First-principles data

1. rock salt NbC, +0.75% uniaxial strain along [111]: BEEF-vdW volume 11.3 Å³ per atom [experiment: unstrained NbC (Fm-3m): volume = 11.16 Å³/atom (diffraction)]
2. triclinic ordered CuHgInTe₀.₅S₂.₅ [P1, #1]: r²SCAN+D3(BJ)+SOC volume 23.7 Å³ per atom
3. Heusler AlRu₂Nb, +0.5% uniaxial strain along [111]: MS1 volume 14.6 Å³ per atom [experiment: unstrained AlRu2Nb (Fm-3m): volume = 14.43 Å³/atom (diffraction)]
4. rhombohedral AgCaTeI [R3̄m, #166]: rVV10 volume 32.9 Å³ per atom
5. cubic Mg₂SiO₄ [Fd3̄m, #227], -3.6% biaxial strain in the (001) plane: PBEsol volume 9.0 Å³ per atom [experiment: unstrained Mg2SiO4 (Fd-3m): volume = 9.36 Å³/atom (diffraction)]
6. GaSb-I: LDA volume 27.6 Å³ per atom
7. tetragonal AgNa₂AsTe₄ [I4̄, #82]: PBEsol volume 31.4 Å³ per atom
8. rhombohedral Al₃CuTi₂ [R3̄m, #166], +2.25% biaxial strain in the (11-20) plane: EAM (force field) (remark: doubtful: it relaxed to a cell whose proportions differ from the given one's by over 8%) volume 16.6 Å³ per atom